DFT results

Compound; Symmetry; System; Theory; Remark; Result; observed
Hg4SSeTe2; I-42m, #121; [110] axis strained uniaxially by -1.2%; HSE06; -; "strain-induced change in total energy 0.527 meV/atom; uniaxial stress (+ tensile, − compressive) -0.523 GPa"; -
ScInPbBr6; P312, #149; -; r²SCAN; without LO-TO splitting; ω_max(Γ) 221 1/cm; -
NaNbF6 (sodium hexafluoroniobate); Fm-3m, #225; -; HSE06; -; "density ρ 2.581 g cm⁻³; mean distance to the closest neighbouring atom 1.946 Å; a 8.395 Å"; a = 8.28 Å (cubic, NaSbF6 type, X-ray diffraction)
Mg2Pb2SnS5; R3m; +2.4% uniaxial strain along [0001], other dimensions held; r²SCAN; -; "strain-induced change in total energy 4.507 meV/atom; uniaxial stress (+ tensile, − compressive) 2.627 GPa"; -
HfNbAsP; P-6m2, #187; in the unit cell of HfZrAsP; r²SCAN; -; "mean distance to the closest neighbouring atom 2.609 Å; avg. NN distance at the Nb site (6 neighbors) 2.656 Å"; -
Ag2CuAl4; P4/mmm, #123; -; PET-MAD-S 1.6 (machine-learned potential); -; lowest optical-branch frequency at the BZ center (negative for an imaginary mode) 36.94 1/cm; -
In2Ga3N3Sb2; R3m; -; SOGGA; -; calculated band-gap energy 0.00 eV; -
trigonal dititanium carbide; R-3m, #166; -; HSE06; doubtful: it includes the strain energy of another functional's geometry; E_f -0.78 eV atom⁻¹; -
ScHf3Zr2; P-62m, #189; -; HSE06; -; atomic volume 23.2 Å^3/atom; -
NbPd4; I4/m; -1.5% biaxial strain in the (001) plane, other dimensions held; LDA; -; mean density of states in a window of roughly ±0.2 eV centred on EF 0.787 states/eV per atom; -
TiSiO4 (titanium orthosilicate); P2/c, #13; -; PBEsol; -; E_f -2.94 eV atom⁻¹; -
Si4GeSn3; Cmm2, #35; +4.5% biaxial (001) strain at constant perpendicular cell length; r²SCAN; -; "mean density of states in a window of roughly ±0.2 eV centred on EF 0.025 states/eV per atom; strain-induced change in total energy 45.09 meV/atom; half-trace of the in-plane stress tensor (compression negative) 5.668 GPa"; -
SrAl2; I4_1/amd, #141; -; HSE06; -; mean density of states in a window of roughly ±0.2 eV centred on EF 0.519 states/eV per atom; -
TiMnCoSn; F-43m; -1.5% biaxial strain in the (001) plane; PET-OMat-S (machine-learned potential); -; atomic volume 13.7 Å^3/atom; -
Th2N2Se; P-3m1, #164; uniaxial strain ∥ [1-100]: +2%, transverse dimensions constant; LAK; -; calculated Eg^dir 2.046 eV; -
Sn2TiTe6; R-3; -; optB88-vdW; -; mean density of states in a window of roughly ±0.2 eV centred on EF 0.787 states/eV per atom; -
LiAgAl2Se3Te; P1; -; PBEsol; -; E_f -0.73 eV atom⁻¹; -
Ni3SnN; Pm-3m; -1.5% biaxial strain in the (111) plane; r²SCAN; -; "mean density of states in a window of roughly ±0.2 eV centred on EF 0.613 states/eV per atom; strain-induced change in total energy 2.550 meV/atom; half-trace of the in-plane stress tensor (compression negative) -2.355 GPa"; -
MgRhZn; Amm2, #38; -; PET-OMAD-S (machine-learned potential); -; E_f -0.40 eV atom⁻¹; -
LiAuPbTe2; P2/c, #13; -; r²SCAN; -; me* 0.39 m_e; -
ScGa2AlO6; R-3, #148; -; TM; -; calculated band-gap energy 3.95 eV; -
hexagonal zinc telluride; P6_3mc, #186; -; SCAN+rVV10; -; atomic volume 27.8 Å^3/atom; volume = 27.59 Å³/atom (diffraction)
CaPtH2; R-3m, #166; -; HSE06; doubtful: two programs disagree under PBEsol; density ρ 6.761 g cm⁻³; -
PbSi7; Cmm2, #35; -; GFN1-xTB (tight binding); -; atomic volume 25.4 Å^3/atom; -
TiNi2P2; P-3m1, #164; -; HSE06; doubtful: the average over energy may be far from the value at the Fermi level itself, and can even change the other way; mean density of states in a window of roughly ±0.2 eV centred on EF 0.432 states/eV per atom; -
NaCaLuH6; P-6, #174; -; r2SCAN+SOC; -; E_f -0.62 eV atom⁻¹; -
Co6SiGe2; P-62m; -; HSE06; -; calculated band-gap energy 0.00 eV; -
TiZr3Ga2; Fmm2, #42; -; HSE06; -; calculated band-gap energy 0.00 eV; -
TaIrCo4; F-43m, #216; -; r2SCAN+rVV10; -; E_f -0.22 eV atom⁻¹; -
BeMg3Se4; I-42m, #121; -; HSE06; -; calculated Eg^dir 3.754 eV; -
A15 niobium-tin; Pm-3n, #223; -; HSE06; -; mean density of states in a window of roughly ±0.2 eV centred on EF 1.241 states/eV per atom; -
stibnite-type bismuth sulfide; -; +0.75% biaxial strain parallel to (100); MGGAC; -; calculated band-gap energy 1.94 eV; unstrained Bi2S3 (Pnma): band gap = 1.3 eV (direct)